## ordered Sr0.5Ca0.5SnO3 in No. 123
r²SCAN results
remark: doubtful
harmonic average of the effective mass of holes over crystal directions: 1.046 m_0

## TiMo3S6Te2 in P3m1
rev-vdW-DF2 results
V/N: 19.8 Å3/atom

## fcc rhodium metal, -2% biaxial strain in the (110) plane
TPSS results
computed E_gap: 0.00 eV
observed: unstrained Rh (Fm-3m): band gap 0 eV (a metal, no gap)

## ZnSnSrSb2 in No. 36
DFT-LDA results
reflectance at 589 nm: 55.14 %
index of refraction at 589 nm: 4.067
absorption index k at 589 nm: 3.254
index of refraction at 193 nm: 0.553
absorption index k at 193 nm: 1.923

## InTa2 in No. 139
PET-OMat-S (machine-learned potential) results
elastic tensor component C44: 100.1 GPa
ν_H: 0.291

## Ga3CoMn2 in No. 123
r²SCAN results
total magnetic moment per atom: 0.00 Bohr magnetons per atom

## Ta3Ru4Zn in R-3m, on the lattice of V3Ru4Zn
r²SCAN results
⟨d_NN⟩: 2.545 Å
mean first-shell distance at the Ta site: 2.716 Å

## ordered Cd0.5Hg0.5Te0.75S0.25 in No. 1, -1% uniaxial strain along [001]
PET-OMAD-S (machine-learned potential) results
V/N: 31.8 Å3/atom

## Nb3V3Ge2Si in No. 189, at 5 GPa
r²SCAN results
density of states within about 0.2 eV of the Fermi energy: 0.300 states/eV per atom
electron spin polarization in an energy window around E_F: -24.18 %
maximum site-projected spin moment: 1.337 μB

## MgTe in Fm-3m
TPSS results
V/N: 26.5 Å3/atom
observed: MgTe (P63mc): volume 33.00 Å³/atom (diffraction)

## ordered In0.2Ga0.8P0.4As0.6 in No. 44, -1% uniaxial strain along [010]
GGA-PBEsol results
harmonic average of the effective mass of holes over crystal directions: 0.304 m_0
strain energy: 0.861 meV/atom
uniaxial tensile stress (negative in compression): -1.158 GPa

## Sn3Pd2Au6Sb in No. 25
r²SCAN results
computed E_gap: 0.00 eV

## In2Ga5PSb6 in R3m
PET-OMAD-S (machine-learned potential) results
V/N: 28.9 Å3/atom

## ordered PbS0.25Se0.5Te0.25 in No. 22, +3% biaxial strain in the (110) plane
GGA-PBEsol results
remark: doubtful: it relaxed to a cell whose proportions differ from the given one's by over 8%
V/N: 30.2 Å3/atom

## HgSn2PbTe4 in No. 65
r²SCAN results
formation energy per atom: -0.26 eV per atom

## C2H6Se6 in No. 14, -0.5% uniaxial strain along [010]
rVV10 results
V/N: 18.3 Å3/atom

## Au2AlBSe4 in I-4
HSE results
average electron effective mass: 0.12 m_0

## ordered Mg0.5Zn0.5Se0.25Te0.75 in No. 115
AK13 results
photon energy at which the absorption coefficient reaches 10 μm⁻¹: 3.355 eV
reflectance at 589 nm: 16.90 %
index of refraction at 589 nm: 2.396
absorption index k at 589 nm: 0.000
index of refraction at 193 nm: 2.525
absorption index k at 193 nm: 2.119

## Ge2H7N3O2 in No. 2
DFT-LDA results
average electron effective mass: 1.53 m_0

## Ag2SbAlSe4 in No. 40
MACE-MPA-0 (machine-learned potential) results
V/N: 28.5 Å3/atom

## NiSeS in No. 198
GGA-PBEsol results
reflectance at 589 nm: 55.33 %
index of refraction at 589 nm: 3.475
absorption index k at 589 nm: 3.330
index of refraction at 193 nm: 1.680
absorption index k at 193 nm: 1.383

## A15 niobium-germanium, -1% biaxial strain in the (111) plane
r²SCAN results
remark: doubtful: the cells may differ in a second way, such as a distortion that only some of them made, so their differences needn't come from the stated change
distance from germanium to the closest atom in its first coordination shell: 2.867 Å
longest Ge bond length in the first coordination shell: 2.872 Å
strain perpendicular to the (111) plane: 1.316 %

## AuNb8 in No. 139
r²SCAN results
lattice parameter a: 9.739 Å
c-axis length: 3.403 Å
mass density: 9.676 g/cm^3
⟨d_NN⟩: 2.834 Å

## ordered InP0.5As0.5 in No. 187
GGA-PBEsol results
V/N: 21.8 Å3/atom